Within HSE06@PBE, a sheet of Mo2SSe3 in Pmn21 (2 layers) (remark: doubtful) is found to have an ionisation energy of 5.58 eV.
The (101) surface of KNi2S2 in I4/mmm (3.7 Å film) was studied in r2SCAN meta-GGA (remark: doubtful), where its net magnetic moment μ equals 0.19 μ_B/atom.
The (11-20) surface of ZnLi2Si3 in P3m1, no. 156 (film thickness 6.1 Å) was studied in DFT (PBEsol) (remark: doubtful: it includes the strain energy of another functional's geometry), where its surface formation energy equals 0.93 J m-2.
The (100) surface of ordered TiNiGe0.5Si0.5 in Pmn21, no. 31 (film thickness 7.3 Å) was studied in DFT-LDA, where its surface formation energy equals 2.79 J m-2.
Within DFT (PBE), the (11-20) surface of ordered Si0.5Ge0.25Sn0.25 in P3m1, no. 156 (hydrogen-terminated film, 6.2 Å thick) is found to have a centre-to-centre vertical distance between the film's highest and lowest atoms other than hydrogen of 4.242 angstrom and a d_min (non-H atoms only) of 2.419 angstrom.
A neutral sodium vacancy (12-fold site) in Be3Na2S4 in P-6m2, no. 187 (27 atoms per supercell) was studied in DFT (PBEsol) (remark: doubtful: the moment doesn't fit the electron count, so bands are partly filled on this k-mesh), where its computed largest gap near EF equals 2.532 eV and its computed energy separation between the highest filled and lowest empty states equals 0.000 eV.
The (100) surface of rutile HfO2 in P42/mnm (7.2 Å film) was studied in DFT (PBE) (remark: doubtful: it includes the strain energy of another functional's geometry), where its surface formation energy equals 1.30 J m-2.
Within r2SCAN meta-GGA, a neutral barium vacancy in cubic MoBaO3 (35 atoms per supercell) is found to have an average outward displacement of the defect's nearest neighbors of 0.017 angstrom and a largest host-atom relaxation distance of 0.052 angstrom.
Within PET-OMat-S+D3(BJ) (machine-learned potential), P substituting for Se in 2H-WSe2 in P63/mmc (1 in 16) is found to have a substitution energy E_sub of 0.87 eV.
MoTiTe4 in P-6m2, no. 187 was studied in rev-vdW-DF2, where its density of states within about 0.4 eV of the Fermi energy equals 0.424 states/eV per atom.
Within DFT (PBEsol), a neutral gold vacancy (next to 7 In and 1 Sb) in In3Au2Sb in R3m, no. 160 ((0001) biaxial strain ε = +2% (indexed on the ordered crystal's axes), 24 atoms per cell) is found to have an average outward displacement of the defect's nearest neighbors of -0.153 angstrom and a largest host-atom relaxation distance of 0.266 angstrom.
A freestanding sheet of 3R-MoSSe in R3m, no. 160 (4 layers thick) was studied in PBE+D3(BJ), where its energy of cleavage equals 0.65 J m-2.
wurtzite cadmium(II) oxide in P63mc, no. 186 was studied in r2SCAN meta-GGA, where its enthalpy of formation equals -1.18 eV atom⁻¹. As measured, CdO (monteponite, Fm-3m) has a formation enthalpy of -61.7 kcal/mol (298 K).
The (010) surface of ordered Hf0.5Zr0.5O2 in Cmmm, no. 65 (film thickness 13.8 Å) was studied in DFT (PBE), where its ionisation energy equals 7.32 eV.
A lead-for-antimony substitution in marcasite-type ruthenium diantimonide (1/16 substitution) was studied in PET-MAD-S 1.6+D3(BJ) (machine-learned potential), where its substitution energy E_sub equals 0.87 eV.
The (11-20) surface of WC-type vanadium mononitride (film thickness 4.1 Å) was studied in DFT (PBEsol), where its surface formation energy equals 3.68 J m-2.
Within DFT-LDA, PtP2SnSe6 in C2 is found to have a directionally averaged hole effective mass (harmonic mean) of 1.917 m_0.
Within DFT (PBEsol), the (100) surface of lutetium nickel borocarbide in I4/mmm, no. 139 (film thickness 3.5 Å) (remark: doubtful: it includes the strain energy of another functional's geometry) is found to have a surface formation energy of 2.61 J m-2.
Within DFT (PBE), an iron-for-molybdenum substitution in NbMoSe4 in P-6m2, no. 187 (1/4 substitution) (remark: doubtful: it includes the strain energy of another functional's geometry) is found to have a substitution energy E_sub of 2.37 eV.
ordered Cd0.5Zn0.5S0.5Se0.5 in R3m, no. 160 was studied in r2SCAN+D3(BJ), where its computed Eg^dir equals 1.137 eV. Measurements on Cd0.5Zn0.5S0.5Se0.5 (wurtzite, P63mc) find a band gap of 2.45 eV (film, 300 K, optical transmission).
Within r2SCAN meta-GGA, the (100) surface of VLaLiO4 in P4/nmm, no. 129 (film thickness 5.7 Å) is found to have a net magnetic moment μ of 0.14 μ_B/atom.
Within DFT (PBEsol), the (110) surface of ScYAs2 in P4/mmm, no. 123 (film thickness 11.2 Å) is found to have a workfunction of 4.17 eV.
Within DFT (PBE), the neutral carbon interstitial in hexagonal iron germanide in P6/mmm, no. 191 (36 atoms per supercell) is found to have a density of states within about 0.4 eV of the Fermi energy of 0.724 states/eV per atom, a spin polarization P close to the Fermi level of -42.96 %, a total spin moment per cell of 20.11 μ_B and a largest single-site spin moment (m_max) of 1.805 μ_B.
Within DFT (PBE), a slab model of the (11-20) surface of ZnSiCS (film thickness ~8 Å, plane indexed on the ordered lattice) is found to have an ionisation energy of 4.80 eV.